{"formula": "CsRbTeF6", "sg": "P3", "case": "-1% biaxial strain in the (0001) plane", "xc": "HSE06+BSE", "lowest direct exciton binding energy [eV]": 2.127, "lowest optically allowed excitonic transition energy [eV]": 4.044, "refractive index at 589 nm including excitonic effects": 1.693}
{"formula": "alpha-W", "case": "+0.5% [111] uniaxial strain", "experiment": "unstrained W (Im-3m): resistivity = 5.5 μΩ cm (293 K)", "xc": "DFT (PBEsol)", "ρ(300 K) [μΩ-cm]": 5.1}
{"formula": "CuV2O6", "sg": "P-1", "case": "+0.5% [001] uniaxial strain", "experiment": "unstrained CuV2O6 (triclinic, P-1): ordered moment = 0.72 μB (for Cu, 0 K, powder neutron diffraction with NMR extrapolation)", "xc": "DFT (PBEsol)", "largest single-site spin moment (m_max) [μB]": 0.562, "energy difference ΔE with respect to the unstrained lattice [meV atom⁻¹]": 0.053, "longitudinal stress in uniaxial tension (+) or compression (−) [GPa]": 0.279}
{"formula": "monoclinic CaGe2O5", "case": "(001) plane strained biaxially by +2%, remaining dimensions unchanged", "xc": "DFT (PBEsol)", "lowest zone-centre optic mode frequency (negative when imaginary) [cm⁻¹]": 82.55, "ε∞ (isotropic average)": 3.928, "orientationally averaged refractive index in the long-wavelength limit": 1.982}
{"formula": "Zr2O", "sg": "Pnnm", "xc": "DFT (r2SCAN)", "volume [Å3/atom]": 15.9}
{"formula": "TiAgF6", "sg": "P-1", "xc": "mBEEF", "largest single-site spin moment (m_max) [μB]": 0.669}
{"formula": "rutile SnO2", "sg": "P42/mnm", "case": "+1.5% biaxial strain in the (100) plane", "experiment": "unstrained SnO2 (P42/mnm): volume = 11.91 Å³/atom (diffraction)", "xc": "DFT (PBEsol)", "volume [Å3/atom]": 12.3}
{"formula": "Ba2Pd2SiGe5", "sg": "Amm2", "case": "+2.4% shear strain between [010] and [100]", "xc": "hybrid DFT (HSE06)", "calculated Eg [eV]": 0.00}